## monoclinic MgPbSSe (Cm, no. 8)
r2SCAN meta-GGA results
hole mass (harmonic mean over directions): 0.359 m_e

## trigonal ordered MoSe0.25Te1.75 (P3m1, no. 156), -2.4% biaxial strain in the (0001) plane
r2SCAN+rVV10 results
remark: doubtful: two programs disagree under rev-vdW-DF2
hole mass (harmonic mean over directions): 1.070 m_e

## PbCd3SeTe3 (Pmm2)
GLLB-SC results
remark: doubtful
hole mass (harmonic mean over directions): 0.998 m_e

## rhombohedral ZnPbSSe (R3m, no. 160), at 2 GPa
rev-vdW-DF2 results
remark: doubtful: the gap is so narrow that the bands may be inverted
hole mass (harmonic mean over directions): 0.406 m_e

## monoclinic SrBaGe2Se4 (P2/m, no. 10), on the lattice of BaSrSn2Se4
HSE06 hybrid DFT results
remark: doubtful
hole mass (harmonic mean over directions): 0.691 m_e

## Cs2CoSeSF (Cm), -1% uniaxial strain along [11-20]
HSE06 hybrid DFT results
remark: doubtful
hole mass (harmonic mean over directions): 1.421 m_e

## orthorhombic Al5NPAs3 (Imm2, no. 44), on the lattice of Ga5NPAs3
GGA-PBEsol results
hole mass (harmonic mean over directions): 0.267 m_e

## CClN (I4mm), at 1.5 GPa
DFT-LDA results
remark: doubtful
hole mass (harmonic mean over directions): 1.416 m_e

## triclinic C7H5Br2NO2 (P-1, no. 2)
PBEsol+D3 results
hole mass (harmonic mean over directions): 3.203 m_e

## post-perovskite Al2O3
GLLB-SC results
hole mass (harmonic mean over directions): 1.153 m_e

## cubic PbCsBr3
r2SCAN meta-GGA results
hole mass (harmonic mean over directions): 0.178 m_e
measured: PbCsBr3 (Pnma): hole mass 0.26 m_e (angle-resolved photoelectron spectroscopy)

## triclinic SbI3Cl8 (P-1, no. 2)
r2SCAN+D3(BJ) results
remark: doubtful
hole mass (harmonic mean over directions): 3.389 m_e